Simulation summary

In3Al3S2Se4 (Cm) by PBEsol+D3(BJ) (remark: doubtful: it includes the strain energy of another functional's geometry) → E_f -0.57 eV atom⁻¹
(100)-oriented ZrCuSiP surface (P4/nmm), 5.3 Å thin film by r²SCAN → electron work function 4.69 eV
(10-10)-oriented TiMoN2 surface (P-3m1), 9.8 Å thin film by DFT-LDA → nearest-neighbor distance averaged over all atoms 2.066 Å, slab thickness d between the centres of the outermost atoms 8.536 Å, shortest interatomic distance 1.961 Å
(11-20)-oriented ordered PbS0.5Se0.5 surface (R-3m), 6.4 Å thin film by PBE+rVV10L → electron work function 4.34 eV
Hf2CN (P-1) by DFT-LDA → D(E) averaged from about 0.4 eV below to about 0.4 eV above EF 0.229 states/eV per atom
LaLuRh6B4 (P6/mmm), neutral Lu-on-Rh antisite, 36-atom cell by r²SCAN → average outward displacement of the defect's nearest neighbors 0.259 Å, maximum displacement of a host atom from its unrelaxed position 0.706 Å
CdZn2SSe2 (Cm) by GGA-PBE → lowest optical-branch frequency at the BZ center (negative for an imaginary mode) 52.32 cm⁻¹
InGa3TeSe3 (P3m1), neutral selenium monovacancy (site 1 of 3), -2.4% biaxial strain in the (0001) plane of the ordered structure, 32-atom supercell, referenced to the pure elements by MACE-MPA-0+D3(BJ) (machine-learned potential) → ΔEf 2.99 eV
(11-20)-oriented ilmenite cadmium metastannate surface (R-3), 5.5 Å thin film by PET-OMAD-S (machine-learned potential) → specific surface energy 1.08 J/m²
(100)-oriented ordered W0.5Mo0.5O2 surface (Cmmm), 13.9 Å thin film by GGA-PBEsol → electron work function 5.48 eV
GeCrTe3, two-dimensional (2D) nanosheet by GGA-PBE → unit-cell parameter a 6.892 Å, nearest-neighbor distance averaged over all atoms 2.612 Å, height difference Δz between the highest and lowest atoms 3.445 Å, mean separation ⟨d⟩ between chromium and its 6 closest neighbors 2.772 Å
(11-20)-oriented KO3Cl phase II surface, 17.1 Å thin film by HSE06@PBE → ionization potential (IP) 7.41 eV
Hf8AlGe3 (P422) by GGA-PBEsol → volume 19.0 Å^3/atom
alpha-tungsten, substitutional silver, 1 out of 32 by GGA-PBEsol → substitution energy 2.41 eV
ordered Hf2Al0.5Ga0.5 (I422) by RPBE → calculated energy band gap 0.00 eV
(11-20)-oriented InAl2P3 surface (P3m1), 7.9 Å thin film by GGA-PBEsol → calculated Eg (direct) 1.508 eV
ScAlN2 (P3m1), (11-20) surface, 5.0 Å film by GGA-PBE → ionization potential (IP) 4.24 eV
(11-20)-oriented CaZnO2 surface (R-3m), 6.4 Å thin film by r²SCAN → ionization potential (IP) 4.25 eV
Al5Ga3Te3Se3S2 (Pm) by HSE06@PBE → calculated energy band gap 1.60 eV
LaYNb2O8 (C2), neutral niobium monovacancy (site 2 of 2), 24-atom supercell by GGA-PBEsol → net μ_spin per cell 4.999 μ_B, max. atomic spin moment ms 0.857 μ_B
TaVN2 (P-6m2), (11-20) surface, 8.6 Å film by GGA-PBE → specific surface energy 2.92 J/m²
Si3C (P-4m2), phosphorus-on-silicon substitution (next to 4 Si), 1-in-24 doping, with +1.2% equibiaxial strain parallel to (001) by GFN1-xTB (tight binding) → D(E) averaged from about 0.4 eV below to about 0.4 eV above EF 0.127 states/eV per atom
(010)-oriented MnP-type platinum monogermanide surface, 3.7 Å thin film by WC → D(E) averaged from about 0.4 eV below to about 0.4 eV above EF 0.364 states/eV per atom
Sn2GeZnO4 (Pm), two-dimensional (2D) nanosheet, N = 2 layers by r²SCAN+rVV10 → cleaving energy 0.45 J/m²
SnGe3 (P-4m2) by DFT-LDA → D(E) averaged from about 0.4 eV below to about 0.4 eV above EF 0.068 states/eV per atom
Re2AlB2 (Cmmm), (110) surface, 5.9 Å film by DFT-LDA (remark: doubtful: it includes the strain energy of another functional's geometry) → specific surface energy 3.26 J/m²
B20 RuGe (P213), (001) surface, 9.8 Å film by GGA-PBE → nearest-neighbor distance averaged over all atoms 2.479 Å, slab thickness d between the centres of the outermost atoms 8.180 Å, shortest interatomic distance 2.455 Å
gray arsenic by DFT-LDA → single-crystal elastic constant C44 60.51 GPa, ν (Hill average) 0.207 [measured: C44 22.6 GPa (α-As)]
GaAlP2 (R3m), Ge substituting for P (next to 3 Al and 1 Ga), under -2.4% of biaxial strain in the (0001) plane ({111} on the underlying cubic axes), 1 in 16 by GGA-PBEsol → unit-cell parameter a 3.765 Å, lattice parameter c 38.60 Å, average distance from the dopant site to its 4 nearest neighbors 2.407 Å, relative change in volume per atom 0.893 %
boron phosphide (BP) (P63/mmc), two-dimensional (2D) nanosheet, 1-layer by rev-vdW-DF2 → calculated Eg (direct) 0.918 eV [measured: BP (F-43m): smallest direct gap 4.25 eV (film, photo- and electroreflectance)]
SnSSe (C2/m), sheet, 2 layers by PBE+D3(BJ) → cleaving energy 0.35 J/m²
ZrSn2S6, P substituting for S (next to 1 Sn and 2 Zr) in a sheet, 8.33% P by HSE03 → ionization potential (IP) 6.62 eV